Computed values

trigonal ZrSnPt3Se10 [P3m1, No. 156], -0.8% biaxial strain in the (0001) plane / r2SCAN+D3(BJ) / calculated energy band gap 0.00 eV
tetragonal Ta8Pb [I4/mmm, No. 139] / OFR2 / DOS within ~0.2 eV of EF 1.003 states/eV per atom
Zr2Co2Sn [P4/mbm], +3% uniaxial strain along [001] / PBEsol / DOS within ~0.2 eV of EF 0.926 states/eV per atom / energy relative to the unstrained structure 5.194 meV per atom / uniaxial stress (+ tensile, − compressive) 3.165 GPa
tetragonal Li10SiP2Se12 [P42mc, No. 105], +1% uniaxial strain along [100] / PET-OMat-S (machine-learned potential) / energy relative to the unstrained structure 0.188 meV per atom / uniaxial stress (+ tensile, − compressive) 0.259 GPa
hexagonal CmCl3 [P63/m, No. 176], +1.2% shear strain between [11-20] and [1-100] / r2SCAN (remark: without LO-TO splitting) / ω_max(Γ) 263 1/cm
triclinic InSeO3H [P-1, No. 2], on the lattice of InSeO3F / PBEsol / calculated Eg^dir 2.445 eV
rhombohedral BiTiF6 [R-3, No. 148], +1.5% uniaxial strain along [0001] / r2SCAN (remark: doubtful) / lattice parameter a 5.292 Å / c-axis length 15.24 Å
Ag3Ni2F7 [I4/mmm], at 16 GPa / r2SCAN / lattice parameter a 3.781 Å / c-axis length 19.09 Å / mass per unit volume 6.987 g cm⁻³ / ⟨dNN⟩ 2.010 Å
Li2CdPbO4 [Imma], Imma order with 46% unlike pairs / r2SCAN / E_form -1.49 eV per atom
monoclinic Ti2NbMoCo4Al4 [Cm, No. 8] / PBEsol / average volume per atom 13.3 Å3/atom
tetragonal Cd3Be2S3Te2 [I-4m2, No. 119] / r2SCAN / c33 91.51 GPa / c44 28.18 GPa / Voigt-Reuss-Hill Poisson ratio ν_VRH 0.326 / vL (polycrystal) 4.343 km s⁻¹ / polycrystalline transverse sound velocity 2.207 km s⁻¹ / ΘD (elastic) 254.8 K
trigonal Hf3Mo2Se9Te [P3m1, No. 156] / r2SCAN+rVV10 / mass per unit volume 7.316 g cm⁻³ / ⟨dNN⟩ 2.630 Å / lattice parameter a 3.628 Å / c-axis length 31.17 Å / average nearest-neighbor distance at the 6-coordinate Mo site 2.628 Å
orthorhombic TiMnCoPt [Pmmm, No. 47] / r2SCAN (remark: doubtful: it relaxed to a cell whose proportions differ from the given one's by over 8%) / net magnetic moment μ 1.03 μ_B/atom
trigonal ordered Mg0.125Hg0.5Zn0.375Se [P3m1, No. 156] / HSE06 / E_form -0.63 eV per atom
Pb3O4 [P21/c] / LDA / average volume per atom 17.4 Å3/atom; vs experiment: Pb3O4 (Pbam): volume 18.12 Å³/atom (5 K, diffraction)
triclinic C8H12O4 [P-1, No. 2], at 2 GPa / PET-OMat-S+D3(BJ) (machine-learned potential) / lowest zone-center optical phonon frequency (negative if imaginary) 105.0 1/cm
Mg3Y3PtCu2 [P-62m], at 4 GPa / HSE06 / DOS within ~0.2 eV of EF 0.741 states/eV per atom
rhombohedral LiScHf2O6 [R3, No. 146], on the lattice of LiScPb2O6 / vdW-DF / electron effective mass 2.31 m0
tetragonal TiCu2Al5 [I4/mmm, No. 139] / PBEsol / B0 121 GPa
Pb2Zr3O8 [C2/m], +0.5% biaxial strain in the (010) plane / MN12-SX (remark: doubtful: the k-points may have missed a band edge, or a crossing of bands) / calculated energy band gap 4.45 eV
Pt5Ge [C2/m] / WC / DOS within ~0.4 eV of EF 0.803 states/eV per atom
Zr4ZnC2Bi [P-6m2] / MACE-MPA-0 (machine-learned potential) / c44 50.62 GPa / Voigt-Reuss-Hill Poisson ratio ν_VRH 0.280 / vL (polycrystal) 4.872 km s⁻¹ / polycrystalline transverse sound velocity 2.695 km s⁻¹ / ΘD (elastic) 341.3 K
cubic Ba4Ga6O12S [I-43m, No. 217] / r2SCAN / lowest photon energy hν with α ≥ 10 μm⁻¹ 4.554 eV / reflectance at 589 nm 8.416 % / refractive index n (λ = 589 nm) 1.817 / k at 589 nm 0.000 / refractive index n (λ = 193 nm) 1.885 / k at 193 nm 0.482
cubic MnIrCoSn [F-43m, No. 216], -1% uniaxial strain along [110] / PBEsol / net magnetic moment μ 1.25 μ_B/atom